According to r2SCAN, Ge substituting for Sb in TiCu2Sb (space group P4/mmm) (1 in 8) has a lattice parameter a of 3.879 angstrom, a unit cell dimension c of 4.014 angstrom, a mean dopant–neighbour distance over the 12 closest atoms of 2.717 angstrom and an atomic volume change ΔΩ/Ω_0 of -1.363 %. According to PBEsol, BiCu₂O₄ (space group I4₁/a) has a lattice parameter a of 5.763 angstrom, a unit cell dimension c of 9.685 angstrom, a density of 8.262 g/cm^3, a mean nearest-neighbour distance of 1.956 angstrom and an avg. distance from Cu to its 4 NNs of 1.880 angstrom. According to r2SCAN, Hf substituting for Ta (next to 8 W) in Ta4W3Ir (space group Pmmm) (4.17% Hf) has a lattice parameter a of 3.242 angstrom, a unit-cell edge length b of 4.546 angstrom, a unit cell dimension c of 9.042 angstrom, a mean dopant–neighbour distance over the 8 closest atoms of 2.829 angstrom and an atomic volume change ΔΩ/Ω_0 of 0.288 %. According to PBEsol, AuUCsTe₃ (space group Cmcm) has a lattice parameter a of 4.319 angstrom, a unit-cell edge length b of 16.91 angstrom, a unit cell dimension c of 11.14 angstrom, a density of 7.761 g/cm^3, a mean nearest-neighbour distance of 2.953 angstrom and a shortest nearest-neighbor distance of 2.722 angstrom. At the r2SCAN level, an In dopant on a Ga site (9-fold site) in Ga₅Mn (space group I4/mcm) (1 out of 20) shows a lattice parameter a of 6.478 angstrom, a unit cell dimension c of 9.769 angstrom, a mean dopant–neighbour distance over the 9 closest atoms of 2.897 angstrom and an atomic volume change ΔΩ/Ω_0 of 2.010 %. At the r2SCAN level, a Ta dopant on a Zr site (site 1 of 2) in Ru₂MoZr₃Si₃ (space group Cm) (1 out of 9) shows a lattice parameter a of 6.919 angstrom, a unit-cell edge length b of 11.78 angstrom, a unit cell dimension c of 3.520 angstrom, a mean dopant–neighbour distance over the 11 closest atoms of 2.832 angstrom and an atomic volume change ΔΩ/Ω_0 of -0.942 %. According to r2SCAN, S substituting for As (site 2 of 3) in In6As5Sb (space group P-1) (1 in 10) has a lattice parameter a of 4.026 angstrom, a unit-cell edge length b of 7.057 angstrom, a unit cell dimension c of 10.79 angstrom, a mean dopant–neighbour distance over the 6 closest atoms of 2.857 angstrom and an atomic volume change ΔΩ/Ω_0 of -0.308 %. At the r2SCAN level, a Zn dopant on a Pt site in PtRu (space group P4/nmm) (1 out of 16) shows a lattice parameter a of 2.711 angstrom, a unit cell dimension c of 7.808 angstrom, a mean dopant–neighbour distance over the 12 closest atoms of 2.762 angstrom and an atomic volume change ΔΩ/Ω_0 of -0.271 %. At the r2SCAN level, Bi substituting for S (next to 1 Co and 3 Ni) in FeCoNi4S8 (space group I-4m2) (1 in 16) shows a lattice parameter a of 6.660 angstrom, a unit cell dimension c of 9.428 angstrom, a mean dopant–neighbour distance over the 4 closest atoms of 2.552 angstrom and an atomic volume change ΔΩ/Ω_0 of 3.026 %. At the r2SCAN level, PdPt₆Mg (space group Fm3̄m) shows a lattice parameter a of 7.855 angstrom. According to rVV10, an Al dopant on a vanadium site (6-fold site) in V₂Mo₂STe₇ (space group P3m1) (1 out of 6) has a lattice parameter a of 3.589 angstrom, a unit cell dimension c of 27.71 angstrom, a mean dopant–neighbour distance over the 6 closest atoms of 2.817 angstrom and an atomic volume change ΔΩ/Ω_0 of 1.038 %. According to r2SCAN, VCuO₃ (space group Im3̄) has a lattice parameter a of 7.213 angstrom, a density of 5.752 g/cm^3, a mean nearest-neighbour distance of 1.941 angstrom and an avg. distance from Cu to its 4 NNs of 2.105 angstrom. Experimentally, VCuO3 (Im-3) has a = 7.248 Å (polycrystal).